{"formula": "cubic BaO₃Ti", "sg": "Pm-3m", "xc": "WC", "mean atomic volume [Å^3/atom]": 12.6, "experimental value": "volume 12.86 Å³/atom (diffraction)"}
{"formula": "ordered In₀.₅Al₀.₅N", "sg": "Cm", "case": "Cm ordering, 58% unlike pairs", "xc": "DFT (PBEsol)", "mean atomic volume [Å^3/atom]": 12.8}
{"formula": "ordered SnS₀.₂Te₀.₈", "sg": "I4/mmm", "xc": "vdW-DF-C09", "mean atomic volume [Å^3/atom]": 30.6}
{"formula": "AsCa₄Sn", "sg": "I4mm", "xc": "DFT (PBEsol)", "mean atomic volume [Å^3/atom]": 28.7}
{"formula": "AlCo₆Ir₂Ta₃", "sg": "Cm", "case": "at p = 6 GPa", "xc": "vdW-DF-C09", "mean atomic volume [Å^3/atom]": 12.8}
{"formula": "ScY", "sg": "P-6m2", "xc": "DFT (PBEsol)", "mean atomic volume [Å^3/atom]": 27.3}
{"formula": "TaAl2", "sg": "P6222", "case": "at 12 GPa", "xc": "DFT (PBEsol)", "mean atomic volume [Å^3/atom]": 15.3}
{"formula": "ordered Ge₀.₅Si₀.₅O₂", "sg": "P2₁", "xc": "MACE-MPA-0 (machine-learned potential)", "mean atomic volume [Å^3/atom]": 15.9}
{"formula": "ordered InSb₀.₅As₀.₅", "sg": "P-4m2", "case": "P-4m2 ordering, 67% unlike pairs", "xc": "DFT (PBE)", "mean atomic volume [Å^3/atom]": 33.0}
{"formula": "HfSe₄V", "sg": "P4/mmm", "xc": "DFT (PBE)", "mean atomic volume [Å^3/atom]": 21.9}
{"formula": "ordered Cd₀.₅Zn₀.₅S₀.₅Se₀.₅", "sg": "P3m1", "case": "(11-20) in-plane biaxial strain of -1.5%", "xc": "Stillinger-Weber (force field)", "mean atomic volume [Å^3/atom]": 23.1}
{"formula": "Zn2SSe", "sg": "P-4m2", "case": "-1.5% biaxial strain in the (110) plane", "xc": "Stillinger-Weber (force field)", "mean atomic volume [Å^3/atom]": 21.2}
{"formula": "ordered Si₀.₅Sn₀.₅", "sg": "P6₃mc", "xc": "GFN1-xTB (tight binding)", "mean atomic volume [Å^3/atom]": 27.5}
{"formula": "ordered In₀.₇₅Ga₀.₂₅P₀.₇₅As₀.₂₅", "sg": "Ima2", "xc": "MACE-MPA-0+D3(BJ) (machine-learned potential)", "mean atomic volume [Å^3/atom]": 25.1}
{"formula": "α-Ga", "xc": "RPBE", "mean atomic volume [Å^3/atom]": 21.6, "experimental value": "volume 19.59 Å³/atom (diffraction)"}
{"formula": "RuCoTi2Si8", "sg": "P2/m", "xc": "DFT (PBE)", "mean atomic volume [Å^3/atom]": 15.3}